{"formula": "monoclinic Pb3CdSnS5", "sg": "#8", "case": "neutral lead vacancy defect (site 2 of 3), 30-atom supercell", "xc": "PBEsol", "calculated widest gap near the Fermi level [eV]": 0.414, "calculated gap between filled and empty levels [eV]": 0.414}
{"formula": "orthorhombic InGaPSb", "sg": "#24", "xc": "HISS+SOC", "calculated widest gap near the Fermi level [eV]": 1.174, "calculated gap between filled and empty levels [eV]": 1.174}
{"formula": "orthorhombic B4N3P", "sg": "#38", "case": "phosphorus-site selenium, substituted fraction x = 1/8", "xc": "TPSS", "calculated widest gap near the Fermi level [eV]": 0.426, "calculated gap between filled and empty levels [eV]": 0.000}
{"formula": "orthorhombic strontium orthostannate", "sg": "#64", "case": "oxygen-site arsenic (4-fold site), substituted fraction x = 1/16", "experimental value": "undoped Sr2SnO4 (Cmce): optical gap 4.6 eV (roughly, at an unstated temperature, by optical absorption)", "xc": "HSE06", "remark": "doubtful: a hybrid seldom loses a moment, so this one has probably kept a false state from its start", "calculated widest gap near the Fermi level [eV]": 1.676, "calculated gap between filled and empty levels [eV]": 0.000, "net spin moment of the cell [μB]": 0.000, "largest spin moment on one atom [μB]": 0.000}
{"formula": "CsRbAg2ZrTe4", "sg": "P2", "case": "neutral Ag-on-Zr antisite, 36-atom cell", "xc": "HLE17", "calculated widest gap near the Fermi level [eV]": 1.549, "calculated gap between filled and empty levels [eV]": 0.096}
{"formula": "Cs2Ge3Te5", "sg": "C2/m", "xc": "HSE06", "calculated widest gap near the Fermi level [eV]": 0.243, "calculated gap between filled and empty levels [eV]": 0.243}
{"formula": "BaAg2GeSe4", "sg": "I222", "experimental value": "band gap 1.57 eV (298 K, diffuse reflectance)", "xc": "HSE06", "calculated widest gap near the Fermi level [eV]": 1.020, "calculated gap between filled and empty levels [eV]": 1.020}
{"formula": "Cu3V2O8", "sg": "P21/c", "experimental value": "Cu3V2O8 (phase not stated): band gap 2.0 eV (n-type, approximate)", "xc": "B3PW91", "remark": "not the ground state; doubtful", "calculated widest gap near the Fermi level [eV]": 2.589}
{"formula": "rhombohedral Cd3Zn4S3Te4", "sg": "#160", "case": "tellurium-site arsenic (next to 1 Cd and 3 Zn), substituted fraction x = 1/12", "xc": "PBE0-1/3", "remark": "doubtful: the run may have ended in a false, metastable or unconverged electronic or spin state", "calculated widest gap near the Fermi level [eV]": 0.841, "calculated gap between filled and empty levels [eV]": 0.000, "net spin moment of the cell [μB]": 0.000, "largest spin moment on one atom [μB]": 0.125}
{"formula": "2H-YCuO2", "case": "copper-site antimony, substituted fraction x = 1/8", "experimental value": "undoped YCuO2 (phase not stated): optical gap 3.5 eV", "xc": "PBEsol", "remark": "doubtful: the moment doesn't fit the electron count, so bands are partly filled on this k-mesh", "calculated widest gap near the Fermi level [eV]": 1.068, "calculated gap between filled and empty levels [eV]": 0.000}
{"formula": "orthorhombic Rb2PbTe2", "sg": "#72", "case": "neutral rubidium vacancy defect, 30-atom supercell", "xc": "PBEsol", "calculated widest gap near the Fermi level [eV]": 1.468, "calculated gap between filled and empty levels [eV]": 0.000}
{"formula": "orthorhombic InAl5P6", "sg": "#21", "case": "neutral antisite phosphorus on the aluminum sublattice (site 2 of 3), 24-atom supercell", "xc": "SOGGA11-X", "calculated widest gap near the Fermi level [eV]": 1.151, "calculated gap between filled and empty levels [eV]": 0.000, "net spin moment of the cell [μB]": 0.000, "largest spin moment on one atom [μB]": 0.000}